Calculated properties

Calculations on Hg4Se3Te in Cm with PBEsol yield an average volume per atom of 30.2 A^3/atom.
Calculations on Sr5CaAs4P2 in Amm2 with r2SCAN yield an average volume per atom of 29.3 A^3/atom.
With HSE06, we obtain for RhNbO4 in Cmmm an average volume per atom of 11.0 A^3/atom.
In the lab, NbRhSn (F-43m) shows a volume of 19.21 Å³/atom (diffraction). Calculations on NbRhSn in F-43m with SCAN yield an average volume per atom of 19.3 A^3/atom.
With LDA, we obtain for Mg3CdO4 in P-6m2 an average volume per atom of 11.9 A^3/atom.
With PBEsol, we obtain for LuSc3N4 in P4/mmm an average volume per atom of 11.7 A^3/atom.
In experiments on unstrained Cr3Si (Pm-3n), the volume is 11.81 Å³/atom (diffraction). With PBEsol, we obtain for trichromium silicide (Cr3Si) in Pm-3n (-2.4% biaxial strain in the (110) plane) an average volume per atom of 10.8 A^3/atom.
With r²SCAN+rVV10, we obtain for SrRh2GeP in I4mm an average volume per atom of 18.1 A^3/atom.
With HSEsol, we obtain for LaScPt2Zn in I-4m2 (+1.5% biaxial strain in the (001) plane) an average volume per atom of 20.6 A^3/atom.
With r²SCAN+rVV10, we obtain for Pb4SSe2Te in R3m (at 6 GPa) an average volume per atom of 26.8 A^3/atom.
Calculations on Rb2NaRhBr6 in P-3m1 with LDA yield an average volume per atom of 29.6 A^3/atom.
With PBEsol, we obtain for BaSrW2O8 in I-4 an average volume per atom of 15.4 A^3/atom.
With r2SCAN, we obtain for Al2PAs in P-4m2 (-2% biaxial strain in the (110) plane) an average volume per atom of 21.2 A^3/atom.
Calculations on Ca2Fe3CoSi4 in C222 with PBEsol yield an average volume per atom of 14.8 A^3/atom.
Calculations on Ta3WNi2 in Fmm2 with r2SCAN yield an average volume per atom of 15.1 A^3/atom.
Calculations on Ca2Cu2BiAs in P-6m2 with r2SCAN yield an average volume per atom of 22.4 A^3/atom.
Calculations on Fe6Sn3SiGe2 in Immm with PBEsol yield an average volume per atom of 13.0 A^3/atom.
With r2SCAN, we obtain for In3BP4 in Amm2 an average volume per atom of 21.9 A^3/atom.
With HSE06, we obtain for BaHfSiO5 in C2/c an average volume per atom of 14.2 A^3/atom.
Calculations on Nb2AuC in P63/mmc with r2SCAN yield an average volume per atom of 15.0 A^3/atom.
With GFN1-xTB (tight binding), we obtain for In6NP4As in P3m1 (at 1 GPa) an average volume per atom of 24.8 A^3/atom.
In experiments on In (I4/mmm), the volume is 26.02 Å³/atom (diffraction). Calculations on indium (In) in I4/mmm with GAM yield an average volume per atom of 27.4 A^3/atom.
In experiments on unstrained ZrGeO4 (I41/a), the volume is 10.41 Å³/atom (diffraction). Calculations on zirconium germanate (ZrGeO4) in Cmmm (+0.8% biaxial strain in the (010) plane) with r2SCAN yield an average volume per atom of 11.3 A^3/atom.
With r2SCAN, we obtain for Ag2Pd3Zn in P4/mmm an average volume per atom of 15.3 A^3/atom.
Calculations on Pt3AuZn2 in P4/mmm with PBEsol yield an average volume per atom of 14.6 A^3/atom.
With PBEsol, we obtain for YAuOS in R-3m an average volume per atom of 16.9 A^3/atom.
Calculations on CdAlBiS in R3m with MACE-MPA-0+D3(BJ) (machine-learned potential) yield an average volume per atom of 28.1 A^3/atom.
In experiments on unstrained KAsF6 (R-3), the volume is 14.17 Å³/atom (291 K, diffraction). With LDA, we obtain for potassium hexafluoroarsenate (KAsF6) in R-3 (-3% uniaxial strain along [0001]) an average volume per atom of 12.1 A^3/atom.
With PET-OMat-S (machine-learned potential), we obtain for YAl in Pm-3m an average volume per atom of 23.3 A^3/atom.
When ScCuO2 (P63/mmc) is measured, the volume is 12.79 Å³/atom (250 K, diffraction). With SCAN+rVV10, we obtain for 2H-ScCuO2 an average volume per atom of 12.6 A^3/atom.
With PBEsol, we obtain for Ge2SeS2 in Cc (remark: doubtful: a reported test of magnetic order or of stability may not show what is said of it) an average volume per atom of 29.4 A^3/atom.
Calculations on V2AuC in R3m with PBEsol yield an average volume per atom of 12.1 A^3/atom.